Experiment gives BaZr0.5Ti0.5O3 (alloy, Pm-3m) a band gap of 3.3 eV (diffuse reflectance). HSE06 gives rhombohedral ordered BaZr₀.₅Ti₀.₅O₃ (No. 166) a computed band gap E_g of 3.77 eV.
RPBE gives orthorhombic WIrTe₄(001) surface (No. 31) (slab: large) a *OH adsorption energy ΔE from RPBE of 1.22 eV, a *OOH adsorption energy ΔE from RPBE of 4.45 eV and an E_ads(OH) − E_ads(OOH) (RPBE) of -3.23 eV.